{"compound": "cubic YCd", "space_group": "Pm-3m", "method": "PBEsol", "mean atomic volume [Å³ per atom]": 25.1, "measured": "volume = 25.72 Å³/atom (diffraction)"}
{"compound": "TaCo2Al", "space_group": "P4/mmm", "method": "PBE", "mean atomic volume [Å³ per atom]": 12.9}
{"compound": "SnCSi6", "space_group": "P-42m", "system": "+1.5% uniaxial strain along [001]", "method": "PBE", "cell parameter a [Å]": 5.357, "c-axis lattice parameter [Å]": 5.335, "mass per unit volume [g/cm3]": 3.245, "average nearest-neighbor distance [Å]": 2.181, "minimum distance from C to its nearest neighbors [Å]": 2.034, "longest C bond length in the first coordination shell [Å]": 2.034}
{"compound": "In2GaAl3P3As3", "space_group": "Cm", "method": "SevenNet-l3i5 (machine-learned potential)", "ΔEf [eV per atom]": -0.42}